First-principles data

BLYP+D3 predicts that Cs2Au2I3Cl3 (space group Fmm2, #42) has a ΔHf of -1.2 eV/atom.
PBE+U gives Ba5Mn2SbO10 (space group I4/mmm, #139) a ΔHf of -2.5 eV/atom.
vdW-DF-cx gives TiNiGe (space group Pnma) a ΔHf of -0.7 eV/atom.
PET-OMat-S+D3(BJ) (machine-learned potential) gives PbTiI6 (space group R3) a ΔHf of -1.0 eV/atom.
RPBE gives YScIn2N4 (space group C2, #5) (remark: doubtful: it includes the strain energy of another functional's geometry) a ΔHf of -0.6 eV/atom.
SevenNet-l3i5 (machine-learned potential) gives In2Ga3As5 (space group R3m) a ΔHf of -0.3 eV/atom.
DFT (PBEsol) gives LaBiGa2O6 (space group P-3m1, #164) a ΔHf of -2.1 eV/atom.
SevenNet-0 (machine-learned potential) gives Sn4Se3Te (space group P4mm) (remark: doubtful: it includes the strain energy of another functional's geometry) a ΔHf of -0.4 eV/atom.
PBE+D3 predicts that silicon(IV) selenide (space group C2, #5) has a ΔHf of -0.2 eV/atom. In experiments on SiSe2 (Ibam), the formation enthalpy is -180 kJ/mol (298 K, thermochemical tables).
PET-OMAD-S (machine-learned potential) gives magnesium silicon arsenide (space group P3m1, #156) a ΔHf of -0.1 eV/atom.
PW91 gives In2Al3PSb4 (space group R3m, #160) a ΔHf of -0.2 eV/atom.
DFT (PBEsol) predicts that ScYAl2O6 (space group R3, #146) has a ΔHf of -3.4 eV/atom.